* Ta2W7 (P-3m1, no. 164): MACE-MPA-0 (machine-learned potential) cell volume per atom 16.5 A^3/atom
* CuHgInS3 (P1, no. 1): DFT-r2SCAN cell volume per atom 22.8 A^3/atom
* HgAlGaSe2 (C2/m, no. 12): DFT-r2SCAN enthalpy of formation -0.60 eV atom⁻¹
* Li2CoSnO4 (P2/m, no. 10): DFT-PBEsol net spin moment 0.38 μB/atom
* La2Ru2GeSi (P4mm, no. 99), at p = 2 GPa: DFT-r2SCAN cell volume per atom 21.3 A^3/atom
* Co2Ag3 (R-3m, no. 166): DFT-r2SCAN electronic density of states near the Fermi level (within about 0.2 eV) 0.521 states/eV per atom, spin polarisation in the vicinity of the Fermi level -51.52 %, maximum spin magnetic moment on a single atom 2.053 Bohr magnetons
* BaSrAuGa (R3m, no. 160): DFT-HSE06 enthalpy of formation -0.53 eV atom⁻¹
* La2RhGa (P4/mmm, no. 123): DFT-r2SCAN cell volume per atom 24.8 A^3/atom
* ZrV2C2 (Immm, no. 71): DFT-HSE06 (remark: without LO-TO splitting) highest phonon wavenumber at q = 0 (without LO–TO splitting) 698 cm⁻¹
* rhombohedral BiFeO3 (R3c), -2% biaxial strain in the (0001) plane: PBEsol0 cell volume per atom 11.8 A^3/atom [measured: unstrained BiFeO3 (R3c): volume = 12.36 Å³/atom (296 K, diffraction)]
* LiZnPO4 (I-4): PBEsol+U lowest zone-center optical phonon frequency (negative if imaginary) 174.2 cm⁻¹
* In2Al3P4As (R3m, no. 160): DFT-HSE06 calculated energy band gap 1.33 eV